1. CsCdSb [P63/mmc]: r2SCAN meta-GGA energy of formation -0.53 eV per atom
2. Ge2ON2 [Cmc21]: HSE06 hybrid DFT calculated least direct gap 4.64 eV
3. YRu2As2 [I4/mmm]: phonons alone in r²SCAN, at 300 K mean free path of electrons at 300 K in r2SCAN 5.7 nm
4. K3Ag3As2 [R-3m], temperature: 300: Boltzmann equation in PET-MAD, on a structure that the potential relaxed and DFT didn't mean lattice thermal conductivity at 300 K by the Boltzmann equation in a learned potential 0.65 W/(m K), lattice thermal conductivity in its best direction at 300 K by the Boltzmann equation in a learned potential 0.68 W/(m K), lattice thermal conductivity in its worst direction at 300 K by the Boltzmann equation in a learned potential 0.59 W/(m K), ratio of the best direction's lattice thermal conductivity to the worst's at 300 K by the Boltzmann equation in a learned potential 1.15, mean lattice thermal conductivity with one isotope of each element at 300 K by the Boltzmann equation in a learned potential 0.65 W/(m K), mean width of the phonons, as a share of their frequency, at 300 K by the Boltzmann equation in a learned potential 4.6 %
5. Cs2HfSeS2 [Cmcm]: the Bethe-Salpeter equation (on r²SCAN's bands) binding energy of the lowest singlet exciton by the Bethe-Salpeter equation 0.594 eV, height of the first bright exciton above the lowest singlet 0.000 meV, total oscillator strength of the first bright exciton 0.54 per nm³, best-polarised oscillator strength of the first bright exciton 1.6 per nm³, height of the lowest singlet exciton above the lowest triplet 66.7 meV
6. KNaCu5P3 [R3m]: r²SCAN+rVV10 width of the clear window above the lowest plasmon 0.00 eV, width of the hyperbolic range of photon energy 1.33 eV, chroma C* 18, lightness L* 60, redness a* 10, yellowness b* -15
7. RbYO2 [P63/mmc]: Pollmann-Büttner model on r²SCAN+rVV10, with the ions' screening binding energy of the direct exciton with the ions' screening 0.2381 eV, radius of the direct exciton with the ions' screening 3.8 Å
8. ScBC [P-6m2], compare: mixture: BEEF-vdW formation energy in BEEF-vdW -0.602 eV per atom, spread of the formation energy over BEEF-vdW's ensemble 0.116 eV per atom, spread of the energy above the mixture of its competing phases 60 meV per atom, share of the ensemble in which it lies below the mixture of its competing phases 38 %
9. LaCu2Ge2 [I4/mmm]: r2SCAN meta-GGA energy of formation -0.60 eV per atom
10. ordered PdCd0.5Zn0.5 [I4/mmm]: r2SCAN meta-GGA density 10.47 g/cm³, energy above competing phases 50 meV/atom, cohesive energy 3.17 eV/atom, states at Fermi level 0.21 per eV per atom
11. LiAlS2 [Pna21]: r²SCAN+rVV10 static permittivity 6.4
12. HgIn2Se4 [P21/m]: HSE06+D3 calculated least direct gap 0.91 eV, density 6.53 g/cm³, energy above competing phases 32 meV/atom [expt.: HgIn2Se4 (I-4): band gap 1.45 eV; HgIn2Se4 (defect chalcopyrite, I-4): density 6.3 g/cm³]